Computed values

r²SCAN predicts that Ti2ZrN3 [P-6m2] has a volume per atom of 10.4 A^3/atom.

LDA gives Ag7Pd [Fm-3m] a volume per atom of 15.8 A^3/atom.

In the lab, unstrained Co2C (Pnnm) shows a volume of 9.38 Å³/atom (diffraction). HSE gives Co2C [Pnnm] (uniaxial strain ∥ [100]: +2.4%) a volume per atom of 8.7 A^3/atom.

In experiments on RhMnSb (F-43m), the volume is 19.34 Å³/atom (diffraction). r2SCAN+rVV10 predicts that C1b RhMnSb has a volume per atom of 18.7 A^3/atom.

r²SCAN gives CuPtZr4 [Cmmm] a volume per atom of 19.7 A^3/atom.

r²SCAN predicts that AuCs2Cl [Cmcm] has a volume per atom of 42.1 A^3/atom.

LDA predicts that Sc3SeTe2 [Immm] has a volume per atom of 22.3 A^3/atom.

In the lab, Ga2CdS4 (I-4) shows a volume of 22.37 Å³/atom (diffraction). HSE03 predicts that Ga2CdS4 [P-42m] has a volume per atom of 22.9 A^3/atom.

BEEF-vdW predicts that Pt3ZrS8 [P-3m1] (remark: doubtful: it relaxed to a cell whose proportions differ from the given one's by over 8%) has a volume per atom of 22.4 A^3/atom.

PET-OMAD-S (machine-learned potential) predicts that Ga2AgGe [P4/mmm] has a volume per atom of 17.6 A^3/atom.

HSE gives Al3Ga2P4As [Imm2] (at p = 2 GPa) a volume per atom of 20.5 A^3/atom.

PET-OMAD-S (machine-learned potential) gives SnPbSSe [P2/m] a volume per atom of 26.1 A^3/atom.

GGA-PBEsol predicts that Zn3Pd3Sc4Mg2 [Imm2] has a volume per atom of 17.2 A^3/atom.

rSCAN predicts that AlIrO4 [Cmmm] has a volume per atom of 9.8 A^3/atom.

SCAN+rVV10 gives Ru2CaGeP [Fmm2] a volume per atom of 16.7 A^3/atom.

GGA-PBEsol predicts that CdCa4Ba [P4/mmm] ((001)-plane biaxial strain: -1.5%) has a volume per atom of 38.1 A^3/atom.

optB88-vdW predicts that 211 MAX phase AlHf2C has a volume per atom of 16.7 A^3/atom.

GFN1-xTB (tight binding) gives SnSi7 [Amm2] a volume per atom of 23.0 A^3/atom.

r²SCAN predicts that NbZr3O8 [P-43m] has a volume per atom of 11.1 A^3/atom.

LDA gives AgAu5 [Cmmm] a volume per atom of 16.5 A^3/atom.

TM gives AlGa2Ir3 [P4/mmm] (remark: doubtful: the cell isn't fully relaxed) a volume per atom of 13.6 A^3/atom.

r²SCAN gives Mg2KBO3Br2 [R32] a volume per atom of 23.1 A^3/atom.

As measured, GaAs (F-43m) has a volume of 22.59 Å³/atom (diffraction). PBEsol+D3(BJ) gives GaAs a volume per atom of 22.4 A^3/atom.

r2SCAN-L gives ZnAgPd [I4mm] a volume per atom of 15.6 A^3/atom.

MS0 predicts that Mn2SrP2 [P-3m1] (remark: doubtful) has a volume per atom of 19.2 A^3/atom.

SevenNet-0+D3(BJ) (machine-learned potential) predicts that ZrLi2O3 [Cmmm] has a volume per atom of 10.8 A^3/atom.

Experimentally, V2O5 (Pmmn) has a volume of 12.65 Å³/atom (diffraction). r2SCAN+D3(BJ)-ATM gives shcherbinaite (V2O5) a volume per atom of 12.5 A^3/atom.

MACE-MPA-0 (machine-learned potential) gives GaPt2Sc3 [Immm] a volume per atom of 19.0 A^3/atom.

GGA-PBEsol gives Au2ZrLaGe2 [P-3m1] a volume per atom of 20.6 A^3/atom.

GAM gives In4As3Bi [P-43m] a volume per atom of 34.0 A^3/atom.

r²SCAN gives CdIn2SeTe3 [P1] a volume per atom of 34.7 A^3/atom.

r²SCAN gives Pd3Pt3GeSi2 [P-62m] a volume per atom of 14.8 A^3/atom.